{"compound": "orthorhombic indium(II) sulfide", "system": "at 2 GPa", "experiment": "InS (orthorhombic, Pnnm) at ambient pressure: band gap = 2.11 eV (single crystal, 10 K, optical absorption)", "method": "PBE0@PBE", "calculated bandgap [eV]": 1.6}
{"compound": "Zr3Al3C5", "space_group": "P6_3/mmc", "system": "at 6 GPa", "method": "LAK", "mean density of states in a window of roughly ±0.4 eV centred on E_F [states/eV per atom]": 0.081}